{"formula": "ordered GeSe₀.₅Te₀.₅", "sg": "Cm", "case": "+3.6% shear deformation between [100] and [010]", "xc": "GGA-PBEsol", "remark": "doubtful: a label or description may not fit the structure that was computed", "E_strain [meV/atom]": 2.393, "shear stress [GPa]": 0.944}
{"formula": "ordered AlSe₀.₅S₀.₅", "sg": "P6̄m2", "xc": "PET-OMat-S+D3(BJ) (machine-learned potential)", "volume per atom [Å³ per atom]": 23}
{"formula": "ordered HfSnS₃.₅Te₀.₅", "sg": "Cm", "xc": "r²SCAN", "volume per atom [Å³ per atom]": 25}
{"formula": "WMo3S6Se2", "sg": "P-6m2", "xc": "PBE+D3(BJ)", "heat of formation [eV atom⁻¹]": -0.9}
{"formula": "tungsten dichloride dioxide", "sg": "Pmc2₁", "case": "uniaxially strained by -3% along [100], zero transverse strain", "xc": "r2SCAN+rVV10", "remark": "doubtful", "m_e* [m_0]": 0.67}
{"formula": "nitratine (sodium nitrate)", "case": "under 6 GPa pressure", "xc": "GGA-PBE", "volume per atom [Å³ per atom]": 11, "observed": "NaNO3 (R-3c) at ambient pressure: volume 12.69 Å³/atom (diffraction)"}
{"formula": "ordered Zr₀.₇₅Ti₀.₂₅Se₂", "sg": "Pmm2", "xc": "HSE03", "calculated VBM–CBM gap [eV]": 0.9}
{"formula": "Ni", "sg": "Fm-3m", "xc": "GGA-PBE", "near-Fermi-level density of states (DOS, window half-width ≈ 0.2 eV) [states/eV per atom]": 1.698, "Fermi velocity averaged over the Fermi surface [10⁵ m/s]": 2.813, "spin polarization near the Fermi level [%]": -79.55, "isotropic shear modulus μ (Hill approximation) [GPa]": 97.13, "polycrystalline Young's modulus (Hill) [GPa]": 251.8, "C11 [GPa]": 286.6, "observed": "shear modulus 80 GPa, Young's modulus 200 GPa (fcc, 298 K), C11 250 GPa (single crystal, 298 K, demagnetised)"}